{"compound": "Sr3SnS4", "space_group": "I-43m", "method": "DFT (r2SCAN)", "formation energy from the elements [eV/atom]": -1.97}
{"compound": "Zr2WC3", "space_group": "P-3m1", "method": "DFT (r2SCAN)", "mass per unit volume [g/cm^3]": 9.29, "energy relative to competing phases [meV per atom]": 82, "E_coh [eV/atom]": 7.67, "D(E_F) [per eV per atom]": 0.24}
{"compound": "Lu2Cu4O5", "space_group": "P2_1/m", "method": "r2SCAN with independent particles and HSE06's gap, at long wavelengths", "static birefringence Δn (IPA)": 0.073, "n(0) (IPA)": 2.22}
{"compound": "Tl2NiMnO6", "space_group": "Ibca", "method": "r2SCAN+U, without spin-orbit coupling, over all directions", "electron band mass [m0]": 1.08}
{"compound": "Ba6V4SeS15", "space_group": "R3c", "method": "DFT (r2SCAN)", "bulk modulus B_0 [GPa]": 22}
{"compound": "Sr2PbTiO6", "space_group": "P21/c", "method": "hybrid DFT (HSE06)", "theoretical E_g (direct) [eV]": 3.42}
{"compound": "MgTa2O4", "space_group": "Pbcn", "method": "DFT (r2SCAN)", "magnetic moment [μB/atom]": 0.00}
{"compound": "Sc5Zr2N8", "space_group": "Immm", "method": "DFT (r2SCAN)", "mass per unit volume [g/cm^3]": 4.67, "E_coh [eV/atom]": 6.48, "D(E_F) [per eV per atom]": 0.185}
{"compound": "Fe5OsBe4Si6", "space_group": "P4/mmm", "method": "DFT (r2SCAN)", "magnetic moment [μB/atom]": 0.00}
{"compound": "NdSBr", "space_group": "P21/c", "method": "DFT (r2SCAN)", "remark": "4f moments left out", "magnetic moment [μB/atom]": 0.00}
{"compound": "KNbS2", "space_group": "P6_3/mmc", "system": "temperature: 300", "method": "self-consistent phonons (a learned potential corrected by r2SCAN, on DFT's structure as the potential relaxed it when warm)", "lowest static phonon frequency in the supercell at 300 K (SCPH, r2SCAN-corrected potential) [1/cm]": 33, "SCPH static frequency of the lowest cell-doubling phonon at 300 K with an r2SCAN-corrected MLIP [1/cm]": 33, "static frequency of the lowest Γ-point optical phonon at 300 K from SCPH with an r2SCAN-corrected potential [1/cm]": 50, "vibrational anharmonicity σ at 300 K calculated by SCPH with an r2SCAN-corrected machine-learning force field": 0.17, "V(300 K) from SCPH with an ML potential corrected to r²SCAN [Å³ per atom]": 20.40, "SCPH lattice vibrational free energy at 300 K (r2SCAN-corrected machine-learned force field) [meV per atom]": 4.9, "measured": "volume = 19.65 Å³/atom (diffraction)"}
{"compound": "SrO2", "space_group": "Pa-3", "system": "gap: G0W0", "method": "the Bethe-Salpeter equation (on r2SCAN's bands)", "S_1 exciton binding energy (BSE) [eV]": 2.415, "energy offset ΔE of the lowest optically bright exciton from the lowest singlet state [meV]": 30, "energy spacing from the lowest singlet exciton (S_1) to the first nondark one [meV]": 0.000, "total oscillator strength per unit volume of the lowest-energy bright exciton [per nm³]": 0.25, "lowest bright exciton oscillator strength for optimally polarised light [per nm³]": 0.3, "exciton singlet–triplet splitting [meV]": 1015.3}